Compound, Space group, Case, lab value, Theory, Result
Au5 V3, "Amm2, orthorhombic", -, -, HSE06, electronic DOS in a window of about ±0.2 eV centered on the Fermi energy 0.343 states/eV per atom; spin polarisation near the Fermi level 11.22 %; max. atomic spin moment ms 2.824 Bohr magnetons
CaPdAlSi2, I-4m2, "+3.6% biaxial strain in the (100) plane, other dimensions held", -, HSE06, electronic DOS in a window of about ±0.2 eV centered on the Fermi energy 0.179 states/eV per atom; elastic strain energy 33.75 meV per atom; average in-plane stress (σxx + σyy)/2 (tensile > 0) 7.715 GPa
In1 P1, "P-6m2, hexagonal", -, -, revTPSS, electronic DOS in a window of about ±0.2 eV centered on the Fermi energy 0.470 states/eV per atom; mean magnitude of the group velocity on the Fermi surface 8.571 10⁵ m/s
Ir2 V1 W1, "P4/mmm, tetragonal", -, -, r2SCAN, electronic DOS in a window of about ±0.2 eV centered on the Fermi energy 0.753 states/eV per atom; mean magnitude of the group velocity on the Fermi surface 4.921 10⁵ m/s; unscreened plasma energy averaged over polarisation directions 7.120 eV; intraband plasma energy for polarisation parallel to the basal plane 7.437 eV; unscreened plasma frequency along c 6.441 eV; (ρλ)_avg over directions 6.530 10⁻¹⁶ Ω m²
Ba1 Pt1 Si1 Sr1, "R3m, rhombohedral", -, -, LDA, electronic DOS in a window of about ±0.2 eV centered on the Fermi energy 0.765 states/eV per atom; mean magnitude of the group velocity on the Fermi surface 3.139 10⁵ m/s
Ge6 Nb1 Ti2, "C222, orthorhombic", -, -, r2SCAN, electronic DOS in a window of about ±0.2 eV centered on the Fermi energy 0.330 states/eV per atom
Co2B, I4/mcm, +0.8% biaxial strain in the (001) plane, "unstrained Co2B (tetragonal CuAl2-type, I4/mcm): ordered moment 0.8 μB (for Co)", HSE06, electronic DOS in a window of about ±0.2 eV centered on the Fermi energy 0.239 states/eV per atom; spin polarisation near the Fermi level -14.85 %; max. atomic spin moment ms 1.701 Bohr magnetons; elastic strain energy 1.304 meV per atom; average in-plane stress (σxx + σyy)/2 (tensile > 0) 2.103 GPa
WTi2VC4, Pmm2, on the lattice of WMo2VC4, -, HSE12s, electronic DOS in a window of about ±0.2 eV centered on the Fermi energy 0.554 states/eV per atom